DFT results

With DFT (LDA), we obtain for a Se dopant on a Te site (SeTe) (site 2 of 4) in Hg3Cd3S2Te4 (space group Pm) (1 of 8 replaced) a substitution energy E_sub of -0.22 eV.
Experimentally, Ag3AsS4 (Pmn21) has a volume of 22.33 Å³/atom (diffraction). Calculations on Ag3AsS4 (space group Pmn21) with DFT-HSE06 yield a volume of 23.1 Å^3/atom.
Calculations on a neutral Y vacancy (VY) in In4Y3 (space group R-3) (cell size N_atoms = 28) with r2SCAN+SOC yield an electronic density of states near the Fermi level (within about 0.4 eV) of 0.570 states/eV per atom.
With DFT-HSE06, we obtain for WTaN (space group P31m) an electronic density of states near the Fermi level (within about 0.4 eV) of 0.326 states/eV per atom.
Calculations on a neutral O vacancy (Vac(O)) in RbH4VO2F4 (space group C2/c) (cell size N_atoms = 24) with DFT-HSE06 (remark: doubtful) yield a calculated largest gap near EF of 3.220 eV.
With optB88-vdW, we obtain for a S dopant on a P site (SP) in AsP (space group R-3m) (1 of 26 replaced) an electronic density of states near the Fermi level (within about 0.4 eV) of 0.190 states/eV per atom.
With DFT-PBEsol, we obtain for Ru2CoCuAl2 (space group P4/mmm) an electronic density of states near the Fermi level (within about 0.2 eV) of 1.075 states/eV per atom.
Calculations on a neutral Pt-on-Ge antisite (PtGe) in ordered Pt2Ge0.5Si0.5 (space group P4/mmm) (24-atom cell, μi = μi(pure element)) with DFT-HSE06 (remark: doubtful: it includes the strain energy of another functional's geometry) yield a formation enthalpy of 2.51 eV.